* perovskite CrO3Sm: BLYP (remark: 4f moments left out) spin moment at the Cr site 2.29 μ_B
* pseudo-hollandite Cr5Se8Tl: HSE06 spin moment at the Cr site 3.03 μ_B
* Ca3Cr2O12Si3 garnet: PBE+D3 spin moment at the Cr site 2.38 μ_B
* Cr2O3 (space group R-3c): MS2 spin moment at the Cr site 2.31 μ_B; vs lab value: ordered moment 2.76 μB (corundum, for Cr, extrapolated to 0 K)
* A15 Cr3Ir: optB86b-vdW spin moment at the Cr site 0.86 μ_B
* spinel Cr2Se4Zn: RPBE spin moment at the Cr site 2.89 μ_B; vs lab value: ordered moment 3 μB (for Cr, 4.2 K)
* Cr3B4 (space group Immm): optB86b-vdW spin moment at the Cr site 0.00 μ_B
* Cr2MgO4 (space group Fd-3m): rVV10 spin moment at the Cr site 2.33 μ_B; vs lab value: ordered moment 2.63 μB (for Cr, 4.2 K)
* HgCr2S4 (space group Fd-3m): AM05 spin moment at the Cr site 2.66 μ_B; vs lab value: ordered moment 2.71 μB (for Cr, 4.2 K)
* zircon-type CrO4Y: r2SCAN spin moment at the Cr site 0.81 μ_B
* CrF2 (space group P21/c): revTPSS spin moment at the Cr site 3.05 μ_B; vs lab value: ordered moment 3.96 μB (for Cr, 4.2 K)
* spinel CdCr2S4 (space group Fd-3m): rVV10 spin moment at the Cr site 2.70 μ_B; vs lab value: ordered moment 3 μB (normal cubic spinel, single crystal, for Cr, 2 K, SQUID magnetometry)